formula, symmetry, case, theory, remark, result, experiment
Fe₆ScAlN, "P4mm, No. 99", 1 + 1 superlattice, MACE-MPA-0 (machine-learned potential), doubtful: it relaxed to a cell whose proportions differ from the given one's by over 8%, θ_D from the mean sound velocity 440.9 K, -
HgGeBiSb, "I2₁2₁2₁, No. 24", 1 + 1 superlattice, BLYP, -, computed bandgap 0.00 eV, -
LaCl₂I, "P2₁/m, No. 11", -, hybrid DFT (HSE06), -, mean separation ⟨d⟩ between chlorine and its 3 closest neighbors 2.962 Å, -
SrY₂Se₂S₂, "P2/m, No. 10", 3 + 3 superlattice, DFT (PBEsol), -, hole eff. mass (directional harmonic avg.) 0.593 m_e, -
AlB2-type zirconium boride, -, -, DFT (r2SCAN), -, N(E) within ~0.4 eV of E_F 0.100 states/eV per atom; Hill-averaged shear modulus G_H 238.2 GPa; Hill Young's modulus E_H 538.6 GPa; elastic constant C11 577.7 GPa; elastic constant C12 54.77 GPa; elastic constant C13 121.4 GPa, "shear modulus 231.7 GPa (single crystal, 300 K, rectangular parallelepiped resonance), Young's modulus 490 GPa (ceramic, >95% dense), C11 567.8 GPa (single crystal, 300 K), C12 56.9 GPa (single crystal, 300 K), C13 120.5 GPa (single crystal, 300 K)"
YSiGe, "P2/c, No. 13", 2 + 2 superlattice, DFT (r2SCAN), -, V/N 20.4 Å^3/atom, -
aluminium monotelluride, "Fm3̄m, No. 225", -, DFT (r2SCAN), -, density 5.150 g/cm^3; average nearest-neighbor distance ⟨d_NN⟩ 2.921 Å; lattice constant a 5.842 Å; mean separation ⟨d⟩ between aluminum and its 6 closest neighbors 2.921 Å, -
MoCrNi, "Imma, No. 74", -, DFT (r2SCAN), -, density 9.244 g/cm^3; average nearest-neighbor distance ⟨d_NN⟩ 2.459 Å; lattice constant a 4.560 Å; b 4.766 Å; lattice parameter c 6.832 Å; mean separation ⟨d⟩ between molybdenum and its 16 closest neighbors 2.798 Å, -
Fe₂CuCo₂NiCdGa, "P4̄m2, No. 115", 2 + 2 superlattice, DFT (r2SCAN), -, net spin moment 1.18 μB per atom, -
LaYZn₂As₂O₂, "P2₁/m, No. 11", 2 + 2 superlattice, DFT (PBEsol), doubtful, hole eff. mass (directional harmonic avg.) 0.310 m_e, -
CrGeO2, R-3m, -, BEEF-vdW, -, computed bandgap 0.00 eV, -
CoNi, "P4/nmm, No. 129", 4 + 4 superlattice, DFT (PBEsol), -, net spin moment 1.10 μB per atom, "CoNi (Fm-3m): saturation moment per atom 1.2 μB (extrapolated to 0 K and infinite field, magnetic induction)"